Simulation summary

| Crystal | Symmetry | Case | Theory | Result | observed |
|---|---|---|---|---|---|
| Ca2Bi10O17 | P1, #1 | germanium substituting for bismuth (GeBi) | the study of a defect in HSE06 (with r²SCAN+rVV10's lattice and size correction) | defect's donor level by HSE06, below the conduction-band bottom 0.97 eV; defect's acceptor level by HSE06, above the valence-band top 2.60 eV; defect's deepest level by HSE06, from the nearer band edge 0.97 eV | - |
| Ba3In2O6 | I4/mmm | - | r²SCAN, at 300 K with vibrations | volume at 300 K with vibrations by r2SCAN 17.64 Å³ per atom | volume 17.29 Å³/atom (diffraction) |
| NaAgO | I4/mmm, #139 | - | r2SCAN | density 4.77 g/cm³; energy above competing phases -37 meV/atom; cohesive energy 3.17 eV/atom | - |
| Gd2Pd2In | P4/mbm | - | r2SCAN | density 9.50 g/cm³; energy above competing phases -15 meV/atom; cohesive energy 4.60 eV/atom; states at Fermi level 0.51 per eV per atom | - |
| La3Mg7In4 | C2/m, #12 | - | r²SCAN+rVV10 | bulk modulus 48 GPa | - |
| Ti3C2Sb | P63/mmc | - | r2SCAN | density 6.04 g/cm³; energy above competing phases -9 meV/atom; cohesive energy 6.15 eV/atom; states at Fermi level 0.40 per eV per atom | - |
| (NH4)2NaGaF6 | Fm-3m, #225 | - | r²SCAN+rVV10 | volume 8 Å³ per atom | - |
| SrZn2O3 | Immm, #71 | - | r2SCAN | formation energy -2.1 eV per atom | - |